compound & space group & functional & remark & maximum zone-center phonon frequency (no LO-TO splitting) [cm-1] & expt. \\
\hline
Tl$_2$AgCuI$_4$ & I$\bar{4}$2m & r2SCAN & without LO-TO splitting & 141 & - \\
La$_2$MgZrO$_6$ & P2$_1$/m & r2SCAN & without LO-TO splitting & 723 & - \\
stibiocolumbite (NbSbO$_4$) & - & r2SCAN & without LO-TO splitting & 899 & - \\
silver metaniobate (AgNbO$_3$) & R3c & r2SCAN & without LO-TO splitting & 890 & - \\
cubic perovskite caesium cadmium fluoride & - & r2SCAN & without LO-TO splitting & 372 & - \\
NaLiS & P6$_3$/mmc & r2SCAN+rVV10 & without LO-TO splitting & 451 & - \\
lithium tetrahydridoborate (LiBH$_4$) & P2$_1$3 & r2SCAN & without LO-TO splitting & 2486 & - \\
Ca$_2$GaGeN & P2$_1$/m & r2SCAN & without LO-TO splitting & 661 & - \\
Cs2ZrI6 & Fm-3m & r2SCAN & without LO-TO splitting & 179 & - \\
lead bismuth oxybromide (PbBiO$_2$Br) & P4/mmm & r2SCAN & without LO-TO splitting & 494 & - \\
Sr2HgO2Cl2 & C2/m & r2SCAN & without LO-TO splitting & 597 & - \\
Lu$_2$O(CO$_3$)$_2$ & P4$_2$/m & r2SCAN & without LO-TO splitting & 1601 & - \\
SnOsS & Pmn2$_1$ & r2SCAN & without LO-TO splitting & 418 & - \\
lutetium sesquisulfide (Lu$_2$S$_3$) & Pnma & r2SCAN+rVV10 & without LO-TO splitting & 358 & Lu2S3 (R-3c): highest zone-centre phonon = 312 cm⁻¹ (doped, highest Raman peak) \\
Rb2U3O8(IO3)4 & P-1 & r2SCAN & without LO-TO splitting & 883 & - \\
LiZnBO$_3$ & P$\bar{1}$ & r2SCAN+rVV10 & without LO-TO splitting & 1278 & - \\
KCu3Te2 & C2/m & r2SCAN & without LO-TO splitting & 214 & - \\
SbBO$_3$ & Pc & r2SCAN+rVV10 & without LO-TO splitting & 1307 & - \\
K2PtCl6-type rubidium hexachlorotellurate(IV) & - & r2SCAN+rVV10 & without LO-TO splitting & 297 & highest zone-centre phonon = 300 cm⁻¹ (powder, Raman) \\
KCuO2 & Cmcm & HSE06 & without LO-TO splitting & 708 & - \\
dilithium phosphate (Li$_2$HPO$_4$) & Pnma & r2SCAN & without LO-TO splitting & 3432 & - \\
RbKLuF$_5$ & C2/m & r2SCAN+rVV10 & without LO-TO splitting & 473 & - \\
tetragonal TlInSe2 & I4/mcm & r2SCAN+rVV10 & without LO-TO splitting & 235 & - \\
scheelite-type yttrium orthoarsenate & - & r2SCAN & without LO-TO splitting & 828 & YAsO4 (I41/amd): highest zone-centre phonon = 888 cm⁻¹ (powder, Raman) \\
Hg$_2$WTe$_2$O$_8$ & P$\bar{1}$ & HSE06 & without LO-TO splitting & 986 & - \\
HP-Bi2O3 & P31c & r2SCAN+rVV10 & without LO-TO splitting & 564 & - \\
Tl$_2$Ag$_2$ThTe$_4$ & C2/m & r2SCAN+rVV10 & without LO-TO splitting & 139 & - \\
double perovskite barium indium niobate & - & PBEsol & without LO-TO splitting & 793 & - \\
BaAu$_2$GeS$_4$ & I222 & r2SCAN+rVV10 & without LO-TO splitting & 375 & - \\
antimony selenide iodide (SbSeI) & C2/m & r2SCAN+rVV10 & without LO-TO splitting & 209 & SbSeI (Pnma): highest zone-centre phonon = 206 cm⁻¹ (film, Raman scattering) \\
matlockite-type BaClF & P4/nmm & r2SCAN & without LO-TO splitting & 284 & - \\
tetragonal niobium oxide phosphate & - & r2SCAN & without LO-TO splitting & 1171 & - \\